B3 magnesium telluride by PBEsol => mean atomic volume 33 Å^3/atom; vs lab value: MgTe (P63mc): volume = 32.42 Å³/atom (diffraction)